Computed values

Formula  Symmetry  Case  Functional  Remark  Result  experiment
WReS$_{4}$  P$\bar{6}$m2  -  DFT-LDA  -  volume 16.6 Å³/atom  -
ordered W$_{0.25}$Mo$_{0.75}$O$_{3}$  Pm  shear strain of +3.6% between the [100] and [001] directions  rev-vdW-DF2  -  mean electron effective mass 0.88 m_e  -
ordered Zr$_{0.75}$Hf$_{0.25}$O$_{2}$  Amm2  [100] axis strained uniaxially by -3%  SevenNet-0 (machine-learned potential)  -  energy relative to the unstrained cell 6.601 meV/atom; uniaxial stress, positive in tension -6.102 GPa  -
SiGe5Sb8  Pm  -  DFT (r2SCAN)  -  density of states within about 0.4 eV of the Fermi level 0.244 states/eV per atom  -
cubic LaAlO$_{3}$  -  [111] axis strained uniaxially by +0.8%  DFT (PBE)  -  energy relative to the unstrained cell 0.753 meV/atom; uniaxial stress, positive in tension 2.770 GPa  -
Pb2HfTiO6  R3m  -  DFT (PBE)  -  formation energy -2.38 eV/atom  -
Zr$_{3}$GeO$_{8}$  Immm  -  PET-MAD-S 1.6 (machine-learned potential)  -  volume 11.9 Å³/atom  Zr3GeO8 (I-42m): volume = 10.91 Å³/atom (diffraction)
BaSrTi$_{2}$O$_{6}$  Fm$\bar{3}$m  [110] axis strained uniaxially by +1%  DFT (r2SCAN)  doubtful  hole mass (harmonic mean over directions) 1.180 m_e  -
YScGaN$_{3}$  P3m1  with the lattice vectors of YScInN$_{3}$  DFT (PBE)  -  mean electron effective mass 0.41 m_e  -
NbTeF$_{2}$  P4/mmm  -  DFT (r2SCAN)  -  volume 22.4 Å³/atom  -
TaW$_{3}$GeSi$_{7}$  Cm  -  DFT (r2SCAN)  -  lattice constant a 8.565 Å; lattice constant b 3.234 Å; lattice constant c 12.56 Å; density 9.995 g/cm³; mean distance to the nearest neighbour 2.617 Å; β of the conventional cell 106.9 °  -
BaCaTi$_{2}$O$_{6}$  P4/mmm  P4/mmm atomic arrangement with 33% mixed pairs  PET-OMAD-S (machine-learned potential)  -  energy relative to the Fm-3m order -15.44 meV/atom  -
Ir$_{2}$Pt$_{2}$GeSi$_{3}$  Pm  +3% [100] uniaxial strain, lateral dimensions fixed  DFT (r2SCAN)  -  mean distance to the nearest neighbour 2.421 Å; shortest distance from Ir to its first shell of neighbours 2.394 Å; longest distance from Ir to its first shell of neighbours 3.090 Å  -
SrPbHf$_{2}$O$_{6}$  P4/mmm  -  DFT (PBEsol)  doubtful  mean electron effective mass 0.46 m_e  -
Pt$_{6}$GeSi$_{2}$  P$\bar{6}$  -  rev-vdW-DF2  -  density of states within about 0.2 eV of the Fermi level 0.207 states/eV per atom  -
PbCdF$_{4}$  R$\bar{3}$m  -  DFT (PBE)  -  static dielectric constant 17.9  -
ordered Ga$_{0.25}$Al$_{0.75}$N  P3m1  -  PW91  -  volume 11.0 Å³/atom  -
ordered WS$_{0.75}$Se$_{1.25}$  P3m1  -1% (0001) biaxial strain  DFT-LDA  -  mean electron effective mass 0.46 m_e  -
Fe$_{9}$PtPd$_{2}$  P4/mmm  +1% (001) biaxial strain  DFT (PBEsol)  -  net magnetic moment 2.09 μB/atom  -
Sr2TiRuO6  P4/mmm  +3% biaxial strain in the (001) plane, other dimensions held  DFT (PBE)  -  density of states within about 0.2 eV of the Fermi level 0.371 states/eV per atom; energy relative to the unstrained cell 24.65 meV/atom; mean in-plane stress, positive in tension 10.23 GPa  -
NdNi2As2  P4/nmm  -  DFT (PBE)  -  lattice constant a 4.211 Å; lattice constant c 9.464 Å  a = 4.047, c = 9.86 Å (diffraction)
Ga2AlPAs2  Pm  +1% biaxial strain in the (001) plane  DFT (r2SCAN)  -  calculated band gap 1.46 eV  -
Rb4GaNbF12  P-3m1  -  PET-MAD-S 1.6 (machine-learned potential)  without LO-TO splitting  highest zone-center phonon frequency 667 cm-1  -
Be3CdS3Se  R3m  -  DFT (r2SCAN)  -  mean electron effective mass 0.41 m_e  -